First-principles data

MnNBr (P-6m2), at 1 GPa | rVV10 (remark: not the ground state) | length of lattice vector a: 3.522 Å | cell length c: 10.26 Å | theoretical density: 4.484 g/cc | average nearest-neighbor distance ⟨d_NN⟩: 2.125 Å | shortest Mn nearest-neighbour distance: 2.135 Å | largest Mn–ligand distance in the first coordination shell: 2.671 Å
MgAgZn2 (Fm-3m) | DFT-PBEsol | length of lattice vector a: 6.318 Å | theoretical density: 6.924 g/cc | average nearest-neighbor distance ⟨d_NN⟩: 2.736 Å | shortest Zn nearest-neighbour distance: 2.736 Å | largest Zn–ligand distance in the first coordination shell: 2.736 Å
NbW2CN2 (Cm), (001) in-plane biaxial strain of +1.5% | DFT-PBEsol | length of lattice vector a: 7.680 Å | lattice parameter b: 2.940 Å | cell length c: 5.729 Å | theoretical density: 13.17 g/cc | average nearest-neighbor distance ⟨d_NN⟩: 2.172 Å | shortest W nearest-neighbour distance: 2.144 Å
Pb2SbVO6 (Amm2), +2% uniaxial strain along [010] | DFT-PBEsol | length of lattice vector a: 8.013 Å | lattice parameter b: 5.739 Å | cell length c: 5.666 Å | theoretical density: 8.707 g/cc | average nearest-neighbor distance ⟨d_NN⟩: 2.058 Å | shortest O nearest-neighbour distance: 1.923 Å
Hf2ZrNi3Si3 (P21/m) | DFT-PBE | length of lattice vector a: 6.371 Å | lattice parameter b: 3.829 Å | cell length c: 10.88 Å | cell angle beta (conventional cell): 90.20 °
Ga2B3P5 (Imm2), uniaxially strained by -1.2% along [001] | DFT-PBEsol | length of lattice vector a: 3.425 Å | lattice parameter b: 17.22 Å | cell length c: 4.916 Å | theoretical density: 3.743 g/cc | average nearest-neighbor distance ⟨d_NN⟩: 2.047 Å | shortest P nearest-neighbour distance: 1.988 Å
NiAu (P4/mmm), moments aligned ferromagnetically | DFT-PBE (remark: doubtful) | length of lattice vector a: 2.931 Å | cell length c: 3.343 Å
ordered Hf0.25Ti0.75Si0.5Ge0.5 (Pm), uniaxially strained by +2% along [100] | DFT-PBEsol | length of lattice vector a: 5.203 Å | lattice parameter b: 3.688 Å | cell length c: 6.616 Å | theoretical density: 6.848 g/cc | average nearest-neighbor distance ⟨d_NN⟩: 2.547 Å | shortest Ti nearest-neighbour distance: 2.546 Å
TiTaAl6 (P4/mmm), (001) in-plane biaxial strain of +1% | DFT-PBE | length of lattice vector a: 3.887 Å | cell length c: 8.589 Å | theoretical density: 4.998 g/cc | average nearest-neighbor distance ⟨d_NN⟩: 2.749 Å | shortest Al nearest-neighbour distance: 2.749 Å | largest Al–ligand distance in the first coordination shell: 2.903 Å
InGa2Al2Sb5 (Imm2), at 2 GPa | DFT-PBEsol | length of lattice vector a: 4.344 Å | lattice parameter b: 4.349 Å | cell length c: 30.66 Å | theoretical density: 5.258 g/cc | average nearest-neighbor distance ⟨d_NN⟩: 2.645 Å | shortest Al nearest-neighbour distance: 2.636 Å
Pb3ZrO5 (I4/mcm), under 1.5 GPa | DFT-PBEsol | length of lattice vector a: 6.860 Å | cell length c: 12.00 Å | theoretical density: 9.327 g/cc | average nearest-neighbor distance ⟨d_NN⟩: 2.189 Å | shortest Zr nearest-neighbour distance: 1.949 Å | largest Zr–ligand distance in the first coordination shell: 1.949 Å
ordered MnS0.5Se0.5 (C222) | DFT-PBE | length of lattice vector a: 5.577 Å | lattice parameter b: 5.671 Å | cell length c: 5.677 Å | theoretical density: 4.085 g/cc | average nearest-neighbor distance ⟨d_NN⟩: 2.413 Å | shortest Mn nearest-neighbour distance: 2.382 Å
cubic Rb2MnF6, (111) in-plane biaxial strain of +0.8% | DFT-PBEsol | length of lattice vector a: 8.490 Å | theoretical density: 3.690 g/cc | average nearest-neighbor distance ⟨d_NN⟩: 2.083 Å | shortest Mn nearest-neighbour distance: 1.821 Å | largest Mn–ligand distance in the first coordination shell: 1.821 Å | out-of-plane strain ε_⊥ for the (111) orientation: -0.684 %; vs experiment: unstrained Rb2MnF6 (Fm-3m): a = 8.476 Å (powder, Debye-Scherrer X-ray diffraction); unstrained Rb2MnF6 (cubic, K2PtCl6 type, Fm-3m): density = 3.73 g/cm³ (X-ray density)
Hf2Zr5N7 (R-3m), (0001) in-plane biaxial strain of -1.5% | DFT-PBE | length of lattice vector a: 3.190 Å | cell length c: 56.22 Å | theoretical density: 9.162 g/cc | average nearest-neighbor distance ⟨d_NN⟩: 2.266 Å | shortest Zr nearest-neighbour distance: 2.278 Å | largest Zr–ligand distance in the first coordination shell: 2.309 Å
LaYCuS4 (I4mm) | DFT-PBEsol | length of lattice vector a: 4.249 Å | cell length c: 15.32 Å | theoretical density: 5.039 g/cc | average nearest-neighbor distance ⟨d_NN⟩: 2.485 Å | shortest Cu nearest-neighbour distance: 2.247 Å | largest Cu–ligand distance in the first coordination shell: 2.293 Å
Mn4Co3O8 (C2/m) | PBE+U | length of lattice vector a: 10.60 Å | lattice parameter b: 6.194 Å | cell length c: 6.038 Å | cell angle beta (conventional cell): 123.7 °
stannite Cu2MnSnS4 (I-42m) | DFT-PBE | length of lattice vector a: 5.513 Å | cell length c: 10.89 Å | theoretical density: 4.303 g/cc | average nearest-neighbor distance ⟨d_NN⟩: 2.350 Å; vs experiment: a = 5.52, c = 10.812 Å (295 K, powder XRD), density = 4.32 g/cm³ (tetragonal, X-ray density)
PbC (R-3m) | DFT (LDA) | length of lattice vector a: 3.536 Å | cell length c: 22.44 Å | theoretical density: 8.988 g/cc | average nearest-neighbor distance ⟨d_NN⟩: 1.879 Å | shortest interatomic distance involving Pb: 2.454 Å
NbWCN (Pmm2), (010) in-plane biaxial strain of -1.5% | DFT-PBEsol | length of lattice vector a: 2.796 Å | lattice parameter b: 2.946 Å | cell length c: 5.000 Å | theoretical density: 12.20 g/cc | average nearest-neighbor distance ⟨d_NN⟩: 2.161 Å | shortest N nearest-neighbour distance: 2.185 Å
delta-MoN (P63mc), (0001) in-plane biaxial strain of -1.2% | DFT-PBE | length of lattice vector a: 5.681 Å | cell length c: 5.707 Å | theoretical density: 9.158 g/cc | average nearest-neighbor distance ⟨d_NN⟩: 2.144 Å | shortest N nearest-neighbour distance: 2.126 Å | largest N–ligand distance in the first coordination shell: 2.222 Å; vs experiment: unstrained MoN (hexagonal): density = 9.18 g/cm³ (theoretical (full) density); unstrained MoN (hexagonal, N superlattice, P63mc): a = 5.725, c = 5.608 Å
Gd2Fe7P4 (Pmn21) | PBE+U | length of lattice vector a: 3.725 Å | lattice parameter b: 9.310 Å | cell length c: 10.23 Å
β-MnO2, (001) in-plane biaxial strain of -0.5% | DFT-PBEsol | length of lattice vector a: 4.354 Å | cell length c: 2.842 Å | theoretical density: 5.359 g/cc | average nearest-neighbor distance ⟨d_NN⟩: 1.866 Å | shortest Mn nearest-neighbour distance: 1.866 Å | largest Mn–ligand distance in the first coordination shell: 1.869 Å; vs experiment: unstrained MnO2 (pyrolusite (β, rutile type), P42/mnm): a = 4.39, c = 2.87 Å; unstrained MnO2 (pyrolusite, P42/mnm): density = 5.08 g/cm³
ordered Ba0.5Ca0.5MnO3 (P4/mmm), (001) in-plane biaxial strain of +1.5% | DFT-PBE (remark: not the ground state) | length of lattice vector a: 5.562 Å | cell length c: 3.795 Å | theoretical density: 5.421 g/cc | average nearest-neighbor distance ⟨d_NN⟩: 2.091 Å | shortest Ba nearest-neighbour distance: 2.781 Å | largest Ba–ligand distance in the first coordination shell: 2.798 Å
ordered Cd0.2Zn0.8S0.2Se0.8 (R3m), uniaxially strained by +1.5% along [0001] | DFT-PBE | length of lattice vector a: 4.055 Å | cell length c: 51.03 Å | theoretical density: 4.948 g/cc | average nearest-neighbor distance ⟨d_NN⟩: 2.477 Å | shortest S nearest-neighbour distance: 2.372 Å | largest S–ligand distance in the first coordination shell: 2.448 Å
ordered SnS0.5Se1.5 (P2/m) | PBE+D3(BJ) | length of lattice vector a: 6.570 Å | lattice parameter b: 3.800 Å | cell length c: 11.94 Å | theoretical density: 5.641 g/cc | average nearest-neighbor distance ⟨d_NN⟩: 2.683 Å | cell angle beta (conventional cell): 90.08 °
BN (P63/mmc), (0001) in-plane biaxial strain of +1% | rVV10 | length of lattice vector a: 2.541 Å | theoretical density: 2.200 g/cc | average nearest-neighbor distance ⟨d_NN⟩: 1.467 Å | shortest N nearest-neighbour distance: 1.467 Å | largest N–ligand distance in the first coordination shell: 1.467 Å | out-of-plane strain ε_⊥ for the (0001) orientation: 0.165 %; vs experiment: unstrained BN (hexagonal (B12), P63/mmc): a = 2.51, c = 6.7 Å; unstrained BN (hexagonal, P63/mmc): density = 2.29 g/cm³
ReSTe (R3m) | r2SCAN+D3(BJ) | length of lattice vector a: 3.279 Å | cell length c: 19.94 Å | theoretical density: 9.281 g/cc | average nearest-neighbor distance ⟨d_NN⟩: 2.494 Å | shortest Re nearest-neighbour distance: 2.357 Å | largest Re–ligand distance in the first coordination shell: 2.357 Å
W3Ag (Cmmm), under 4.5 GPa | DFT-PBEsol | length of lattice vector a: 3.174 Å | lattice parameter b: 4.358 Å | cell length c: 9.049 Å | theoretical density: 17.50 g/cc | average nearest-neighbor distance ⟨d_NN⟩: 2.695 Å | shortest W nearest-neighbour distance: 2.695 Å
ordered Ge0.5Si0.5O2 (I-4), (110) in-plane biaxial strain of -1.2% | DFT-r2SCAN | length of lattice vector a: 4.953 Å | cell length c: 7.370 Å | theoretical density: 3.026 g/cc | average nearest-neighbor distance ⟨d_NN⟩: 1.640 Å | shortest Si nearest-neighbour distance: 1.621 Å | largest Si–ligand distance in the first coordination shell: 1.621 Å
WReS4, freestanding sheet | DFT-PBEsol | length of lattice vector a: 3.096 Å | lattice parameter b: 5.455 Å | average nearest-neighbor distance ⟨d_NN⟩: 2.382 Å | z_max − z_min of the atomic positions: 3.294 Å | shortest W nearest-neighbour distance: 2.395 Å | largest W–ligand distance in the first coordination shell: 2.440 Å
ZrPt2Se6 (P-3m1) | rev-vdW-DF2 | length of lattice vector a: 3.760 Å | cell length c: 16.37 Å | theoretical density: 7.913 g/cc | average nearest-neighbor distance ⟨d_NN⟩: 2.587 Å | shortest Pt nearest-neighbour distance: 2.527 Å | largest Pt–ligand distance in the first coordination shell: 2.536 Å
wurtzite CuI, uniaxially strained by -0.8% along [0001] | DFT-PBE | length of lattice vector a: 4.297 Å | cell length c: 7.002 Å | theoretical density: 5.649 g/cc | average nearest-neighbor distance ⟨d_NN⟩: 2.625 Å | shortest I nearest-neighbour distance: 2.625 Å | largest I–ligand distance in the first coordination shell: 2.631 Å; vs experiment: unstrained CuI (marshite, F-43m): density = 5.71 g/cm³ (X-ray density); unstrained CuI (β (wurtzite), P63mc): a = 4.31 Å (high-temperature phase, stable 402-440 C, high-temperature X-ray diffraction)